GGA-PBE predicts that a neutral Te-site vacancy in B1 lead monotelluride (Te-rich limit, 32-atom supercell) has an energy of formation of 1.95 eV. DFT-LDA predicts that a Bi substitutional on S in TaWSSe₃ (P3m1, no. 156) (1 in every 4 substituted) (remark: doubtful: it includes the strain energy of another functional's geometry) has an energy of substitution of 2.73 eV. r²SCAN predicts that Ga substituting for Al in SrAl2Si2 (P-3m1) (1 in 12) has a DOS within ~0.4 eV of EF of 0.110 states/eV per atom. GGA-PBEsol gives a neutral Cl-site vacancy (next to 2 Br, 4 Cl, 4 Cs and 4 Rb) in Cs₃Rb₃Cl₃IBr₂ (Cmm2, no. 35) (36-atom supercell) a theoretical largest gap near EF of 3.249 eV and a theoretical gap between the highest occupied and lowest unoccupied levels of 0.233 eV. r2SCAN+D3(BJ) gives In₆AsSb₅ (P3m1, no. 156) (remark: doubtful: it includes the strain energy of another functional's geometry) an enthalpy of formation of -0.23 eV per atom. GGA-PBE gives MnNbP₂ (P-3m1, no. 164) an enthalpy of formation of -0.75 eV per atom. revPBE gives ordered Hf₀.₂Zr₀.₄Ti₀.₄N (R-3m, no. 166) a DOS within ~0.4 eV of EF of 0.352 states/eV per atom. DFT-LDA predicts that ZrPtSi₂ (Pmn2₁, no. 31) has a DOS within ~0.2 eV of EF of 0.273 states/eV per atom. GGA-PBEsol gives rock salt hafnium(III) nitride (Fm-3m, no. 225) a V/N of 11.4 A^3/atom. When it is measured, the volume is 11.53 Å³/atom (diffraction). PET-MAD-S 1.6+D3(BJ) (machine-learned potential) predicts that a sheet of B4N3P (R-3m) (2 layers) has a cleavage energy of 0.35 J m-2. r²SCAN gives marcasite-type nickel diantimonide (0 1 0) (film thickness 9.6 Å) a DOS within ~0.2 eV of EF of 0.523 states/eV per atom. WC gives a Zr substitutional on Sc in MgScSe₂I (I-4m2, no. 119) (1 in every 5 substituted) (remark: doubtful: the moment doesn't fit the electron count, so bands are partly filled on this k-mesh) a net spin magnetic moment per cell of 0.889 μB and a highest spin moment of any atom of 0.398 μB.